First-principles data

Q: What does r²SCAN give for ZnTi2N MAX phase?
A: The magnetization M is 0.00 μ_B/atom.

Task: estimate the r²SCAN result for RhMg2B6 in Pmma.
Answer: magnetization M 0.00 μ_B/atom

Task: estimate the r²SCAN result for Pb3CdZr5 in P6_3/mcm.
Answer: theoretical density 9.66 g/cm3, formation energy with respect to competing phases -10 meV atom⁻¹, E_coh 4.57 eV per atom and total density of states (TDOS) at EF 0.67 per eV per atom

Q: What does PBEsol, with HSE06's band energies give for LiKSe in P4/nmm (carriers: electrons)?
A: The electron mobility along the highest-mobility axis (full matrix elements) is 81 cm²/Vs, the ab-plane electron mobility μe for tetragonal, trigonal or hexagonal symmetry is 81 cm²/Vs, the electron mobility along the c axis of a tetragonal, trigonal or hexagonal crystal is 80 cm²/Vs, the n-type weighted mobility μn(md*/m0)^(3/2) is 12 cm²/Vs, the electron transport relaxation time τe is 14 fs and the relative contribution of acoustic phonons to the resistivity for conduction electrons, to the nearest 5 per cent is 0.0 %.

Q: What does r²SCAN give for GaLiRb2F6 in P4/mmm (remark: without LO-TO splitting)?
A: The ω_max(Γ) is 520 cm^-1.

Task: estimate the an independent-particle absorption spectrum (r²SCAN, shifted to HSE06's gap) result for ZrCuKS3 in Cmcm.
Answer: high-frequency dielectric constant ε∞ in the independent-particle approximation 6.90, independent-particle birefringence Δn in the long-wavelength limit 0.427, static refractive index in the independent-particle approximation 2.63, spread in the absorption edge across light polarizations 0.74 eV and calculated offset of the absorption edge above Eg 0.05 eV

Q: What does r²SCAN give for Ga2UO6 in P-31m?
A: The magnetization M is 0.00 μ_B/atom.

Q: What does the Bethe-Salpeter equation (on r²SCAN's bands) give for Nb3CsO8 in Cmcm?
A: The BSE binding energy of the lowest singlet exciton is 0.934 eV, the energy separation from S1 to the first bright excitonic state is 328 meV, the offset above S1 of the lowest singlet exciton that is not optically dark is 194 meV, the total oscillator strength per unit volume of the lowest-energy bright exciton is 1.33 per nm³, the lowest bright exciton oscillator strength for optimally polarised light is 4.0 per nm³ and the energy of the lowest singlet exciton relative to the lowest triplet is 31.5 meV.

Q: What does a fit to the RPA's screening (on r²SCAN's bands) give for antimonyl chloride in C2/m?
A: The screening parameter is 1.27 Å⁻¹.

Q: What does GGA-PBEsol give for Al2PtHf6 in P-62m?
A: The average linear CTE at room temperature from full quasi-harmonic PBEsol calculations is 10.4 ×10⁻⁶ K⁻¹ and the absolute value of the thermal pressure coefficient at room temperature (PBEsol) is 3.67 MPa/K.

Q: What does r²SCAN+D4 give for platinum diselenide in P2_1/c?
A: The magnetization M is 0.00 μ_B/atom.

Q: What does the learned potential PET-MAD, at its own relaxed structure and not DFT's give for Ga2MoMg in I4/mmm?
A: The MLIP-relaxed volume is 15.27 Å³ per atom, the MLIP formation energy (MLIP-relaxed structures) is -0.106 eV per atom and the energy relative to competing phases from a machine-learning potential at its own optimized geometries is 94 meV atom⁻¹.

Q: What does r²SCAN+rVV10 give for SiO2 in C2/m?
A: The theoretical density is 2.69 g/cm3 and the E_coh is 6.53 eV per atom.
In experiments on SiO2 (amorphous, fused quartz fiber), the density is 2.2 g/cm³. In experiments on SiO2 (quartz, P3121), the cohesive energy is 434 kcal/mol, or 6.27 eV per atom.

Q: What does derived from HSE06 and from r²SCAN's bands fitted to HSE06's (with spin-orbit coupling) give for BiMgBaCl in P4/nmm (temperature: 300, bands: hse06, carriers: electrons, doping: 19)?
A: The calculated band gap including spin-orbit coupling is 1.00 eV.

Q: What does r²SCAN give for PdGeS3 in Cmmm?
A: The calculated electronic band gap is 1.00 eV.

Task: estimate the rev-vdW-DF2 result for BaNaN in P4/nmm.
Answer: enthalpy of formation -0.14 eV per atom

Task: estimate the r²SCAN result for Ta2NaKO6 in R3.
Answer: atomic volume 12.5 Å³ per atom

Task: estimate the r²SCAN result for Zn4NbZr in F-43m.
Answer: site magnetic moment (max.) 0.88 μB, volume magnetization μ0M 0.00 T, unsigned degree of spin polarisation at EF 0.0 % and energetic preference for ferromagnetism over the lowest-lying alternative ordering -44 meV per magnetic atom

Task: estimate the phonons alone in PBEsol, at 300 K result for PtLi in P6_3/mmc.
Answer: electron λ_mfp(300 K) 25.8 nm

Q: What does r²SCAN give for PtSbSe in P2_12_12_1?
A: The magnetization M is 0.00 μ_B/atom.

Task: estimate the r²SCAN, of the electrons alone, at long wavelengths result for perovskite sodium zinc fluoride.
Answer: n 1.480 and birefringence 0.002
As measured, it has a refractive index of 1.44 (powder, at 589 nm, grain immersion in white light).

Task: estimate the r²SCAN result for Rb4HgC16 in P-3m1.
Answer: intermediate-to-maximum principal plasma frequency ratio 1 and red-green coordinate a* minus yellow-blue coordinate b* 2

Q: What does HSE06 give for BeHgS2 in I-42d?
A: The calculated electronic band gap is 2.49 eV.

Task: estimate the r²SCAN+rVV10 result for potassium tribromide in Pbcn.
Answer: atomic volume 34.2 Å³ per atom